Simulation summary

r²SCAN predicts that LaPt3B (P4mm) has a volume of 16.8 Å³/atom.
r²SCAN gives Mn2Fe3Ga3 (Cmmm) a volume of 12.9 Å³/atom.
HSE predicts that ordered Ga0.2Al0.8As (P3m1) has a volume of 22.9 Å³/atom.
r2SCAN+D4 predicts that Ta6C5 (R-3m) has a volume of 11.8 Å³/atom.
r2SCAN+U gives WMo3O6 (P1) a volume of 12.0 Å³/atom.
r2SCAN+rVV10 predicts that BeNH (beryllium imide) (P-3m1) has a volume of 6.9 Å³/atom.
r2SCAN+rVV10 predicts that BiCdO2F (Pnma) has a volume of 16.1 Å³/atom.
r²SCAN gives SrMg2Si2O7 (C2/c) a volume of 12.5 Å³/atom.
r2SCAN+rVV10 gives CdBe4Te5 (P-4m2) a volume of 24.6 Å³/atom.
r²SCAN predicts that ScTa3O6 (P-62m) has a volume of 11.9 Å³/atom.
Experiment gives VO (Fm-3m) a volume of 8.74 Å³/atom (diffraction). r2SCAN+U predicts that VO (vanadium monoxide) (Cmcm) has a volume of 10.0 Å³/atom.
r²SCAN predicts that Pt2PI (P-4m2) has a volume of 22.5 Å³/atom.
r²SCAN predicts that CaLaSiI3 (P-3m1) has a volume of 36.6 Å³/atom.
rev-vdW-DF2 predicts that Sc2TiS5 (C2/m) has a volume of 20.8 Å³/atom.
HSE06+D3 gives InSnAsSe (R3m) a volume of 29.3 Å³/atom.
r²SCAN gives Mn8GeSbTe4 (Cmmm) a volume of 26.0 Å³/atom.
r2SCAN+rVV10 predicts that K3LiBr4 (R-3c) has a volume of 32.2 Å³/atom.
vdW-DF-cx gives Na2PdSe2 (Cmc21) a volume of 22.5 Å³/atom.
r²SCAN gives GeBrCl (R3m) a volume of 28.8 Å³/atom.
HSE predicts that MgBeS2 (I-42d) has a volume of 18.1 Å³/atom.
r²SCAN predicts that Zn4W4Mo3N14 (P-6m2) has a volume of 9.7 Å³/atom.
In experiments on CoGa (Pm-3m), the volume is 11.98 Å³/atom (diffraction). r²SCAN predicts that CoGa (R-3) has a volume of 12.2 Å³/atom.
r²SCAN gives BaGa2O4 (barium gallate) (P21) a volume of 15.8 Å³/atom.
r²SCAN gives Pd6Ag5Zn (P4/mmm) a volume of 15.7 Å³/atom.